Computed values

[DFT-r2SCAN] trigonal RbScSbH [P3m1, No. 156]: theoretical smallest valence-to-conduction band gap at the same k-point = 2.028 eV
[GW (G₀W₀@r2SCAN)] rhombohedral MgCd4Se2Te3 [R3m, No. 160], under 2 GPa: theoretical smallest valence-to-conduction band gap at the same k-point = 1.421 eV
[DFT-HSE06] tetragonal cadmium oxide (CdO) [I4/m, No. 87], ε_[100] = +2.4%, uniaxial: theoretical smallest valence-to-conduction band gap at the same k-point = 1.572 eV, ΔE vs. the undeformed cell = 1.998 meV per atom, uniaxial stress (tension positive) = 1.471 GPa [experimental value: CdO (Fm-3m): smallest direct gap = 2.29 eV (polycrystal, optical, degenerate n-type, annealed at 1000 C, Burstein shifted, photocurrent spectroscopy)]
[MS0] tetragonal LaLuV2O8 [I-4m2, No. 119], using the LuInV2O8 cell parameters: theoretical smallest valence-to-conduction band gap at the same k-point = 3.450 eV
[DFT-HSE06] orthorhombic Ag2SOH2 [Pmn21, No. 31]: theoretical smallest valence-to-conduction band gap at the same k-point = 2.162 eV
[HSE06+D3(BJ)] ZrS2 [R-3m]: theoretical smallest valence-to-conduction band gap at the same k-point = 2.177 eV
[DFT-HSE06] monoclinic PtPdSe4 [P21/c, No. 14], (001)-plane biaxial strain: +3%: theoretical smallest valence-to-conduction band gap at the same k-point = 1.201 eV
[DFT-r2SCAN] rhombohedral Ba3Lu4O9 [R32, No. 155], +3.6% shear deformation between [11-20] and [1-100]: theoretical smallest valence-to-conduction band gap at the same k-point = 3.595 eV [experimental value: unstrained Ba3Lu4O9 (R3): band gap = 5.64 eV (powder, diffuse reflectance)]